Calculated properties

When TiTaP (Pmmn) is calculated with rVV10 (remark: doubtful: it includes the strain energy of another functional's geometry), the formation energy per atom is -0.64 eV atom⁻¹. We ran r²SCAN on BaSr3Mg2As4 (Cm) (+1.5% uniaxial strain along [001], other dimensions held) (remark: without LO-TO splitting) and found that its highest Γ-point phonon frequency is 273 1/cm. When unstrained TiSi2 (Fddd) is measured, the resistivity is 16.9 μΩ cm (295 K). We ran GGA-PBEsol on C54 TiSi2 (+2% (010) biaxial strain, out-of-plane dimension fixed) and found that its intrinsic resistivity at 300 K is 12.6 μΩ cm. When ordered Ba0.25Sr0.75InN (I4mm) is calculated with HSE06, the computed energy gap is 0.00 eV. We ran LDA on Zr2ScFe3Pt6 (C2/m) and found that its magnetic moment is 0.54 μB/atom. We ran SevenNet-l3i5 (machine-learned potential) on Nb5Rh (P2/m) and found that its V/N is 17.7 Å^3/atom. We ran EAM (force field) on TaAg2 (Cmcm) and found that its V/N is 17.7 Å^3/atom. When Nb10SnPb (C2/m) is calculated with GGA-PBEsol, the minimum optical phonon frequency ω_min at the Γ point (imaginary modes negative) is 65.29 1/cm. We ran GGA-PBEsol on SrBi2ZrO6 (R3) (at 8 GPa) and found that its static relative permittivity is 27.9. When AlGaNb2O8 (Cm) is calculated with PET-MAD-S 1.6 (machine-learned potential) (remark: without LO-TO splitting), the highest Γ-point phonon frequency is 903 1/cm. When wurtzite GaSb is calculated with GGA-PBEsol, the energy relative to zinc blende is 13.03 meV per atom. We ran rev-vdW-DF2 on ordered Mg0.5Zn1.5Ag (P6/mmm) (same cell size and shape as MgPd2Zn3) and found that its electronic density of states near the Fermi level (within about 0.2 eV) is 0.280 states/eV per atom. When TaRh (P2/m) is calculated with r²SCAN, the electronic density of states near the Fermi level (within about 0.2 eV) is 0.884 states/eV per atom, the polarization-averaged intraband plasma energy is 5.278 eV, the bulk resistivity × MFP, directional mean is 8.019 10⁻¹⁶ Ω m² and the energy relative to the P4/mmm phase is 23.52 meV per atom. When ordered SrCaMgAs1.5P0.5 (Cm) is calculated with PET-OMat-S+D3(BJ) (machine-learned potential), the V/N is 25.1 Å^3/atom. When ZrRhPdCu (Pmmm) is calculated with r²SCAN, the electronic density of states near the Fermi level (within about 0.2 eV) is 0.209 states/eV per atom and the average v_F is 3.982 10⁵ m/s. When tetragonal SrHfO3 (I4/mcm) (+1.5% biaxial strain in the (110) plane) is calculated with r²SCAN, the V/N is 14.0 Å^3/atom. When Al4BSb5 (R3m) is calculated with r²SCAN, the V/N is 27.3 Å^3/atom. We ran GGA-PBEsol on Ag2CuSn (Pmmm) and found that its minimum optical phonon frequency ω_min at the Γ point (imaginary modes negative) is 74.04 1/cm. We ran GGA-PBEsol on RhPdAs (P4/nmm) and found that its minimum optical phonon frequency ω_min at the Γ point (imaginary modes negative) is 61.17 1/cm, its phonon-induced electrical resistivity parallel to the basal plane at 300 K is 22.49 μΩ cm, its ρ_ph(300 K) along c is 34.20 μΩ cm, its electron-phonon coupling constant λ is 0.221 and its electronic mean free path at T = 300 K is 14.00 nm. We ran LDA on LiScS2 (P-3m1) and found that its V/N is 16.8 Å^3/atom. We ran r²SCAN on BeHg3TeS3 (R3m) (-2.4% uniaxial strain parallel to [1-100]) and found that its V/N is 24.6 Å^3/atom. We ran GGA-PBEsol on Ti4ZnInN2 (P-6m2) (-3% uniaxial strain parallel to [1-100]) and found that its electronic density of states near the Fermi level (within about 0.2 eV) is 0.477 states/eV per atom, its strain energy per atom is 9.307 meV per atom and its axial stress under uniaxial loading (tensile positive) is -7.852 GPa. We ran GGA-PBEsol on ScInAl2O6 (P-3m1) and found that its computed energy gap is 2.92 eV. We ran GGA-PBEsol on CdHg5S4Te2 (P3m1) (+2% uniaxial strain parallel to [11-20]) and found that its minimum optical phonon frequency ω_min at the Γ point (imaginary modes negative) is 14.62 1/cm. When Sb2Se2Te (R-3m) (-2% uniaxial strain parallel to [0001]) is calculated with HSE06+D3(BJ), the computed E_g^dir is 0.456 eV. When Fe2PtPd (P4/mmm) (ε_biax = +1.6% in the (001) plane) is calculated with LDA, the V/N is 13.1 Å^3/atom. We ran optB88-vdW on RbClF6 (R-3m) and found that its Voigt–Reuss–Hill shear modulus is 16.97 GPa, its Hill-averaged Young's modulus is 44.17 GPa, its c11 is 70.08 GPa, its c12 is 26.86 GPa and its c13 is 16.94 GPa. We ran r2SCAN+rVV10 on GeTe2 (P63mc) (remark: doubtful) and found that its electronic density of states near the Fermi level (within about 0.2 eV) is 0.587 states/eV per atom. When BaMg2Sb2O8 (R-3) is calculated with GW (G0W0 from HSE06), the computed E_g^dir is 5.128 eV. When Sr2Au4ZnAgAl4 (C2/m) (at 0.5 GPa) is calculated with PET-MAD-S 1.6 (machine-learned potential), the minimum optical phonon frequency ω_min at the Γ point (imaginary modes negative) is 38.68 1/cm. We ran r²SCAN on Ba2CaO3 (C2/c) (under +2.4% shear between [001] and [010]) and found that its strain energy per atom is 0.927 meV per atom and its shear stress component is 0.610 GPa. When BaSe2 (I4/mmm) is calculated with GGA-PBEsol (remark: doubtful), the mean high-frequency relative permittivity is 6.370 and the orientationally averaged refractive index in the long-wavelength limit is 2.524.